Computed values

r2SCAN+rVV10 gives Au4S (R-3m) an enthalpy of formation of 0.0 eV atom⁻¹.
r2SCAN+U gives BaNi$_{2}$TiO$_{6}$ (Cm) an enthalpy of formation of -2.2 eV atom⁻¹.
r2SCAN predicts that LuTaRu4Sn2 (P4/mmm) has an enthalpy of formation of -0.5 eV atom⁻¹.
r2SCAN gives Sc$_{4}$ZrN$_{2}$ (C2/m) an enthalpy of formation of -1.2 eV atom⁻¹.
r2SCAN gives InAlB$_{2}$O$_{6}$ (C2/c) an enthalpy of formation of -2.6 eV atom⁻¹.
r2SCAN+rVV10 predicts that Y$_{2}$HgS$_{4}$ (I$\bar{4}$m2) has an enthalpy of formation of -1.8 eV atom⁻¹.
r2SCAN gives BaZn$_{3}$O$_{4}$ (P2$_{1}$) an enthalpy of formation of -1.9 eV atom⁻¹.
r2SCAN+U predicts that V2O3 (Pbca) has an enthalpy of formation of -2.5 eV atom⁻¹. When V2O3 (R-3c) is measured, the formation enthalpy is -1219 kJ/mol (298 K, Kubaschewski thermochemical tables).